{"formula": "Cd4SiSe6", "sg": "Cc, no. 9", "case": "Al substituting for Si (AlSi), site fraction 1/4", "experimental value": "undoped Cd4SiSe6 (monoclinic, Cc): band gap 1.95 eV", "xc": "DFT (LDA)", "theoretical widest gap near the Fermi level [eV]": 0.421, "theoretical gap between filled and empty levels [eV]": 0.000}
{"formula": "TiPtS3Se", "sg": "Cm, no. 8", "case": "neutral Pt-site vacancy (VPt), 36-atom supercell", "xc": "r2SCAN+rVV10", "theoretical widest gap near the Fermi level [eV]": 0.602, "theoretical gap between filled and empty levels [eV]": 0.602}
{"formula": "laurionite-type BaHOCl", "xc": "evGW0@r2SCAN", "theoretical widest gap near the Fermi level [eV]": 7.746, "theoretical gap between filled and empty levels [eV]": 7.746}
{"formula": "ThNAt", "sg": "P4/nmm, no. 129", "case": "O substituting for N (ON), site fraction 1/8", "xc": "rVV10", "theoretical widest gap near the Fermi level [eV]": 2.409, "theoretical gap between filled and empty levels [eV]": 0.000}
{"formula": "GaB5P6", "sg": "Cm, no. 8", "xc": "hybrid DFT (HSE06)", "theoretical widest gap near the Fermi level [eV]": 0.870, "theoretical gap between filled and empty levels [eV]": 0.870}
{"formula": "KNa2LaCl6", "sg": "R3, no. 146", "xc": "BLYP", "theoretical widest gap near the Fermi level [eV]": 4.378, "theoretical gap between filled and empty levels [eV]": 4.378}
{"formula": "Sr3Ga2P4", "sg": "C2/c, no. 15", "case": "In substituting for Ga (InGa), site fraction 1/8", "xc": "hybrid DFT (HSE06)", "theoretical widest gap near the Fermi level [eV]": 1.776, "theoretical gap between filled and empty levels [eV]": 1.776}
{"formula": "HgZn2SSe2", "sg": "Cm, no. 8", "xc": "DD-r2SCANH", "theoretical widest gap near the Fermi level [eV]": 1.646, "theoretical gap between filled and empty levels [eV]": 1.646}
{"formula": "ordered Ba0.75Ca0.25Se", "sg": "Cmmm, no. 65", "case": "I substituting for Se (ISe) (next to 5 Ba and 1 Ca), site fraction 1/16", "xc": "WC", "theoretical widest gap near the Fermi level [eV]": 2.116, "theoretical gap between filled and empty levels [eV]": 0.000}
{"formula": "Zn3SSeTe", "sg": "Imm2, no. 44", "case": "neutral Se-site vacancy (VSe), 30-atom supercell", "xc": "hybrid DFT (HSE06)", "theoretical widest gap near the Fermi level [eV]": 2.155, "theoretical gap between filled and empty levels [eV]": 2.155}
{"formula": "Sc2ZnO4", "sg": "R3m, no. 160", "xc": "hybrid DFT (HSE06)", "theoretical widest gap near the Fermi level [eV]": 5.232, "theoretical gap between filled and empty levels [eV]": 5.232}
{"formula": "chalcopyrite ZnGeP2", "sg": "I-42d, no. 122", "case": "Br substituting for P (BrP), site fraction 1/16", "experimental value": "undoped ZnGeP2 (chalcopyrite, I-42d): band gap 2.2 eV (0 K, direct)", "xc": "DFT (PBEsol)", "remark": "doubtful", "theoretical widest gap near the Fermi level [eV]": 0.216}
{"formula": "wolframite-type MgWO4", "sg": "P2/c, no. 13", "case": "Zr substituting for W (ZrW), site fraction 1/4", "experimental value": "undoped MgWO4 (wolframite, monoclinic, P2/c): band gap 4.06 eV", "xc": "GAM", "theoretical widest gap near the Fermi level [eV]": 2.832, "theoretical gap between filled and empty levels [eV]": 0.257}
{"formula": "La3CuGeS7", "sg": "P63, no. 173", "experimental value": "band gap 2.57 eV (hexagonal, approximate value)", "xc": "BLYP+D3", "theoretical widest gap near the Fermi level [eV]": 1.836, "theoretical gap between filled and empty levels [eV]": 1.836}
{"formula": "N-phase NaNbO3", "case": "Cd substituting for Na (CdNa), site fraction 1/8", "experimental value": "undoped NaNbO3 (Pbcm): band gap 3.48 eV", "xc": "MS-PBEl", "theoretical widest gap near the Fermi level [eV]": 2.507, "theoretical gap between filled and empty levels [eV]": 0.000}
{"formula": "Pb7SSe4Te2", "sg": "C2/m, no. 12", "case": "neutral Li interstitial (Li_i), 42-atom supercell", "xc": "DFT (r2SCAN)", "theoretical widest gap near the Fermi level [eV]": 0.739, "theoretical gap between filled and empty levels [eV]": 0.000}